compound; space group; expt.; theory; remark; net spin moment [Bohr magnetons per atom]
Cu2MnO6Te; R3; -; MS-PBEl; -; 0.33
L21 AlMn2V; -; saturation moment per atom = 0.4575 μB (polycrystal, 5 K, SQUID VSM magnetisation); vdW-DF-cx; doubtful; 0.48